{"compound": "Sn3In5Au3Sb", "space_group": "Amm2", "system": "under biaxial strain of -1.5% in the (001) plane", "method": "GGA-PBEsol", "near-Fermi-level density of states (DOS, window half-width ≈ 0.4 eV) [states/eV per atom]": 0.422, "ΔE vs. the undeformed cell [meV atom⁻¹]": 2.516, "average in-plane stress (tensile positive) [GPa]": -0.862}
{"compound": "V3O4", "space_group": "Fd-3m", "system": "fixed Fe3O4 cell", "method": "GGA-PBE", "remark": "doubtful", "near-Fermi-level density of states (DOS, window half-width ≈ 0.4 eV) [states/eV per atom]": 0.768}
{"compound": "Nb2WMoS8", "space_group": "P3m1", "system": "+1% biaxial strain in the (0001) plane", "method": "PBE+D3(BJ)", "remark": "doubtful", "near-Fermi-level density of states (DOS, window half-width ≈ 0.4 eV) [states/eV per atom]": 0.353}
{"compound": "MoWV2Se8", "space_group": "P-6m2", "system": "fixed V2WMoS8 cell", "method": "GGA-PBE", "near-Fermi-level density of states (DOS, window half-width ≈ 0.4 eV) [states/eV per atom]": 0.334, "spin polarization near the Fermi level [%]": -13.89, "largest single-site spin moment (m_max) [μB]": 0.897}
{"compound": "WGeSi", "space_group": "Amm2", "system": "+1% [010] uniaxial strain", "method": "AM05", "remark": "doubtful", "near-Fermi-level density of states (DOS, window half-width ≈ 0.4 eV) [states/eV per atom]": 0.177}
{"compound": "CsW2N6", "space_group": "Fd-3m", "system": "at 2.5 GPa", "method": "GGA-PBE", "near-Fermi-level density of states (DOS, window half-width ≈ 0.4 eV) [states/eV per atom]": 0.995}
{"compound": "4H-BaRuO3", "space_group": "P63/mmc", "system": "+3% biaxial strain in the (0001) plane", "method": "GGA-PBEsol", "remark": "doubtful", "near-Fermi-level density of states (DOS, window half-width ≈ 0.4 eV) [states/eV per atom]": 0.631}
{"compound": "In2Ni8Se", "space_group": "P4/mmm", "system": "fixed Pd8In2Se cell", "method": "AM05", "remark": "doubtful", "near-Fermi-level density of states (DOS, window half-width ≈ 0.4 eV) [states/eV per atom]": 1.081}
{"compound": "TaTiN2", "space_group": "P-6m2", "method": "r²SCAN", "near-Fermi-level density of states (DOS, window half-width ≈ 0.4 eV) [states/eV per atom]": 0.254, "spin polarization near the Fermi level [%]": -42.86, "largest single-site spin moment (m_max) [μB]": 0.704}
{"compound": "L10 CoPt", "space_group": "P4/mmm", "system": "spins ferromagnetic", "method": "rSCAN", "near-Fermi-level density of states (DOS, window half-width ≈ 0.4 eV) [states/eV per atom]": 0.868, "spin polarization near the Fermi level [%]": -68.99, "largest single-site spin moment (m_max) [μB]": 2.242, "observed": "CoPt (P4/mmm): ordered moment = 1.7 μB (for Co, on a powder)"}
{"compound": "bilayer iridate Ir2Sr3O7", "space_group": "I4/mmm", "method": "SCAN", "near-Fermi-level density of states (DOS, window half-width ≈ 0.4 eV) [states/eV per atom]": 0.503}
{"compound": "TiWMo2Se6Te2", "space_group": "Cm", "system": "+1% biaxial strain in the (100) plane", "method": "PBE+D3(BJ)", "near-Fermi-level density of states (DOS, window half-width ≈ 0.4 eV) [states/eV per atom]": 0.363, "ΔE vs. the undeformed cell [meV atom⁻¹]": 2.020, "average in-plane stress (tensile positive) [GPa]": 1.655}
{"compound": "Ti2LiO4 spinel", "system": "under biaxial strain of -1.5% in the (001) plane", "method": "GGA-PBEsol", "near-Fermi-level density of states (DOS, window half-width ≈ 0.4 eV) [states/eV per atom]": 0.333, "ΔE vs. the undeformed cell [meV atom⁻¹]": 3.358, "average in-plane stress (tensile positive) [GPa]": -3.225}
{"compound": "Nb4Ta3N7", "space_group": "I4/mmm", "system": "I4/mmm configuration, 57% heteroatomic pairs", "method": "TPSS", "near-Fermi-level density of states (DOS, window half-width ≈ 0.4 eV) [states/eV per atom]": 0.444}
{"compound": "Ta3Si3C5", "space_group": "Cm", "method": "LDA", "near-Fermi-level density of states (DOS, window half-width ≈ 0.4 eV) [states/eV per atom]": 0.186}
{"compound": "PtMnSb", "space_group": "P42/mmc", "method": "SCAN", "remark": "doubtful", "near-Fermi-level density of states (DOS, window half-width ≈ 0.4 eV) [states/eV per atom]": 0.416}
{"compound": "CoMoB", "space_group": "Pnma", "system": "under biaxial strain of +1% in the (010) plane", "method": "GGA-PBE", "near-Fermi-level density of states (DOS, window half-width ≈ 0.4 eV) [states/eV per atom]": 0.575, "ΔE vs. the undeformed cell [meV atom⁻¹]": 2.989, "average in-plane stress (tensile positive) [GPa]": 4.622}
{"compound": "Cu2PBr", "space_group": "P-6m2", "system": "at 6 GPa", "method": "LDA", "near-Fermi-level density of states (DOS, window half-width ≈ 0.4 eV) [states/eV per atom]": 0.322}
{"compound": "CoAg2Al3", "space_group": "P3m1", "system": "no spin", "method": "LDA", "near-Fermi-level density of states (DOS, window half-width ≈ 0.4 eV) [states/eV per atom]": 0.597}
{"compound": "OsMnCrZr", "space_group": "I-4m2", "method": "r²SCAN", "near-Fermi-level density of states (DOS, window half-width ≈ 0.4 eV) [states/eV per atom]": 1.216, "spin polarization near the Fermi level [%]": 22.93, "largest single-site spin moment (m_max) [μB]": 3.254}
{"compound": "ordered CoGe0.125Si0.875", "space_group": "Pm", "method": "r²SCAN", "near-Fermi-level density of states (DOS, window half-width ≈ 0.4 eV) [states/eV per atom]": 0.302, "spin polarization near the Fermi level [%]": -8.12, "largest single-site spin moment (m_max) [μB]": 0.574}
{"compound": "MoW2N3", "space_group": "P3m1", "method": "AM05", "near-Fermi-level density of states (DOS, window half-width ≈ 0.4 eV) [states/eV per atom]": 0.659}
{"compound": "Ni3PdRu4Si4", "space_group": "Pm", "system": "+1% [010] uniaxial strain", "method": "GGA-PBEsol", "near-Fermi-level density of states (DOS, window half-width ≈ 0.4 eV) [states/eV per atom]": 0.718, "ΔE vs. the undeformed cell [meV atom⁻¹]": 0.930, "uniaxial stress (tension positive) [GPa]": 2.534}
{"compound": "vanadium diboride", "space_group": "P63/mmc", "method": "GGA-PBE", "near-Fermi-level density of states (DOS, window half-width ≈ 0.4 eV) [states/eV per atom]": 0.238}